Calculated properties

MnP-type NiGe, -0.8% biaxial strain in the (010) plane
functional: MACE-MPA-0 (machine-learned potential)
remark: without LO-TO splitting
highest phonon wavenumber at q = 0 (without LO–TO splitting): 254 cm-1

tetragonal Ga2AlAsSb2 (I-4m2)
functional: PET-OMat-S (machine-learned potential)
remark: without LO-TO splitting
highest phonon wavenumber at q = 0 (without LO–TO splitting): 228 cm-1

B19 TiPt (Pmma)
functional: HSE06
remark: without LO-TO splitting
highest phonon wavenumber at q = 0 (without LO–TO splitting): 262 cm-1

orthorhombic AlSn3Cu2 (Fmm2), -3.6% uniaxial strain along [010], other dimensions held
functional: MACE-MPA-0 (machine-learned potential)
remark: without LO-TO splitting
highest phonon wavenumber at q = 0 (without LO–TO splitting): 164 cm-1

tetragonal ordered Sr0.5Ba0.5TiN2 (P4mm)
functional: SevenNet-l3i5 (machine-learned potential)
remark: without LO-TO splitting
highest phonon wavenumber at q = 0 (without LO–TO splitting): 733 cm-1

tetragonal Cr6ZnSi (P4/mmm)
functional: PET-OMat-S (machine-learned potential)
remark: without LO-TO splitting
highest phonon wavenumber at q = 0 (without LO–TO splitting): 358 cm-1

tetragonal MgTi2Cu3 (P4/mmm)
functional: EAM (force field)
remark: doubtful: it relaxed to a cell whose proportions differ from the given one's by over 8%; without LO-TO splitting
highest phonon wavenumber at q = 0 (without LO–TO splitting): 265 cm-1

tetragonal TaAu2Cu (P4/mmm)
functional: EAM (force field)
remark: doubtful: it relaxed to a cell whose proportions differ from the given one's by over 8%; without LO-TO splitting
highest phonon wavenumber at q = 0 (without LO–TO splitting): 168 cm-1

rhombohedral CsRb2PF6 (R3)
functional: SevenNet-0 (machine-learned potential)
remark: without LO-TO splitting
highest phonon wavenumber at q = 0 (without LO–TO splitting): 607 cm-1

tetragonal BaMgAg2Te2F2 (P4mm)
functional: r2SCAN
remark: without LO-TO splitting
highest phonon wavenumber at q = 0 (without LO–TO splitting): 273 cm-1

tetragonal ordered AlP0.4As0.6 (I-4m2), at 1.5 GPa
functional: r2SCAN
remark: without LO-TO splitting
highest phonon wavenumber at q = 0 (without LO–TO splitting): 459 cm-1

B2 IrAl (Pm-3m)
functional: PBEsol
remark: without LO-TO splitting
highest phonon wavenumber at q = 0 (without LO–TO splitting): 292 cm-1

cubic ordered Al0.75In0.25Se (Pm-3m)
functional: optB88-vdW
remark: without LO-TO splitting
highest phonon wavenumber at q = 0 (without LO–TO splitting): 169 cm-1

orthorhombic Ti2Co3Al (Cmmm)
functional: r2SCAN
remark: without LO-TO splitting
highest phonon wavenumber at q = 0 (without LO–TO splitting): 348 cm-1

tetragonal In3BN2P2 (P-4m2), -1.5% biaxial strain in the (001) plane
functional: r2SCAN
remark: without LO-TO splitting
highest phonon wavenumber at q = 0 (without LO–TO splitting): 655 cm-1

monoclinic Rb4RuO4 (C2/m), +1.12% shear strain between [100] and [010]
functional: r2SCAN
remark: without LO-TO splitting
highest phonon wavenumber at q = 0 (without LO–TO splitting): 691 cm-1

orthorhombic Ba2ScO3 (Immm), -0.75% uniaxial strain along [001]
functional: PBEsol
remark: without LO-TO splitting
highest phonon wavenumber at q = 0 (without LO–TO splitting): 464 cm-1

zircon ScVO4
functional: r2SCAN
remark: without LO-TO splitting
highest phonon wavenumber at q = 0 (without LO–TO splitting): 939 cm-1
experiment: highest zone-centre phonon = 914.2 cm⁻¹ (powder, Raman)

CdBeZn2S4 (R3m)
functional: PBEsol
remark: without LO-TO splitting
highest phonon wavenumber at q = 0 (without LO–TO splitting): 594 cm-1

CdI2-type SiS2, +1% uniaxial strain along [11-20]
functional: optB88-vdW
remark: without LO-TO splitting
highest phonon wavenumber at q = 0 (without LO–TO splitting): 546 cm-1
experiment: unstrained SiS2 (bulk chain structure of edge-sharing tetrahedra, Ibam): highest zone-centre phonon = 630 cm⁻¹ (Raman)

B2 NiMn, +3% uniaxial strain along [111]
functional: r2SCAN
remark: without LO-TO splitting
highest phonon wavenumber at q = 0 (without LO–TO splitting): 263 cm-1

hexagonal ZnTe (P6422), -2.4% biaxial strain in the (11-20) plane
functional: BEEF-vdW
remark: without LO-TO splitting
highest phonon wavenumber at q = 0 (without LO–TO splitting): 188 cm-1
experiment: unstrained ZnTe (F-43m): highest zone-centre phonon = 176.8 cm⁻¹ (inelastic neutron scattering at room temperature)

open-framework Si (Si24) (Cmcm), +3.38% shear strain between [010] and [001]
functional: SevenNet-0 (machine-learned potential)
remark: without LO-TO splitting
highest phonon wavenumber at q = 0 (without LO–TO splitting): 430 cm-1
experiment: unstrained Si (diamond cubic, Fd-3m): highest zone-centre phonon = 520 cm⁻¹ (single crystal, micro-Raman)

monoclinic Ag2ZnSiO4 (Pc)
functional: PET-MAD-S 1.6 (machine-learned potential)
remark: without LO-TO splitting
highest phonon wavenumber at q = 0 (without LO–TO splitting): 906 cm-1

NaF3 (R-3m)
functional: PET-MAD-S 1.6 (machine-learned potential)
remark: without LO-TO splitting
highest phonon wavenumber at q = 0 (without LO–TO splitting): 475 cm-1

rhombohedral LiInS2 (R-3m)
functional: PBEsol+D3
remark: without LO-TO splitting
highest phonon wavenumber at q = 0 (without LO–TO splitting): 337 cm-1
experiment: LiInS2 (Pna21): highest zone-centre phonon = 400 cm⁻¹ (at room temperature, by infrared reflectivity, on a single crystal)

YPdP (P63/mmc), +2% biaxial strain in the (0001) plane
functional: PBEsol
remark: without LO-TO splitting
highest phonon wavenumber at q = 0 (without LO–TO splitting): 293 cm-1

tetragonal FrBa2F5 (I4/mmm)
functional: r2SCAN
remark: without LO-TO splitting
highest phonon wavenumber at q = 0 (without LO–TO splitting): 319 cm-1

chloromagnesite (MgCl2), +5.4% shear strain between [1-100] and [11-20]
functional: rVV10
remark: without LO-TO splitting
highest phonon wavenumber at q = 0 (without LO–TO splitting): 338 cm-1

NaLiGa2Te4 (I-4)
functional: r2SCAN+D3(BJ)
remark: without LO-TO splitting
highest phonon wavenumber at q = 0 (without LO–TO splitting): 267 cm-1

monoclinic Rb2HOBr (P21/m), +1% uniaxial strain along [001]
functional: r2SCAN
remark: without LO-TO splitting
highest phonon wavenumber at q = 0 (without LO–TO splitting): 3766 cm-1

trigonal Cu2TiAs2 (P-3m1)
functional: HSE12s
remark: without LO-TO splitting
highest phonon wavenumber at q = 0 (without LO–TO splitting): 237 cm-1